DFT results

Compound  Space group  System  Method  Volume [Å³/atom]  experiment
Mg2AuGaS4  I-42m, #121  -  r2SCAN+rVV10+SOC  21.6  -
CsKPdO2  C2/m, #12  -  DFT (PBEsol)  18.0  -
SrMgZnGa2  I-4m2, #119  at p = 3 GPa  HISS  21.1  -
InB3P2Sb2  P-4m2, #115  -  MS0  18.1  -
Li2Cu2TiS4  I-42m, #121  -  optB86b-vdW  18.8  -
Na2MgHgF6  R3  -1% uniaxial strain along [1-100]  DFT (PBEsol)  13.4  -
Cd2BiSbO6  R-3, #148  -  DFT-LDA  14.1  -
GaAlNP  P3m1, #156  at p = 1.5 GPa  DFT (PBEsol)  15.2  -
MoPt3  Pmmn, #59  (100) in-plane biaxial strain of -0.8%  DFT (PBEsol)  14.8  -
ordered Ga0.8Al0.2P0.8As0.2  I-4m2, #119  -  r2SCAN+rVV10  20.6  -
RuIr3  Cmmm, #65  -  DFT (PBEsol)  13.9  -
TiLi2  P6/mmm  -  DFT-LDA  15.5  -
BSe  P63mc, #186  -  r2SCAN+rVV10  14.7  -
TiRhCuSn  F-43m, #216  -  revTPSS  15.1  -
Eu2O2Se  P-3m1  -  DFT (PBEsol)  18.0  -
LaLuV2O8  I-4m2, #119  (001) in-plane biaxial strain of -0.5%  PET-MAD-S 1.6 (machine-learned potential)  13.8  -
CaTiO3  R3c, #161  -  DFT (PBEsol)  11.2  CaTiO3 (Pnma): volume = 11.17 Å³/atom (diffraction)
Pb3HgSe2Te2  R3m, #160  -  PET-MAD-S 1.6 (machine-learned potential)  30.8  -
Sn3HgSeTe3  Amm2, #38  -  SCAN  31.2  -
ordered In0.25Ga0.75P0.25Sb0.75  P3m1, #156  uniaxial strain ε = +1% along [0001]  r2SCAN meta-GGA  28.3  -
Ru3As2  P-3m1  -  r2SCAN meta-GGA  15.3  -
ZrPd5  Cmmm, #65  -  mBEEF  15.5  -
In2Al4N3P3  P3m1  -  HISS  16.6  -
ordered SrSe0.4S0.4Te0.2  Cm, #8  -  PET-MAD-S 1.6 (machine-learned potential)  30.8  -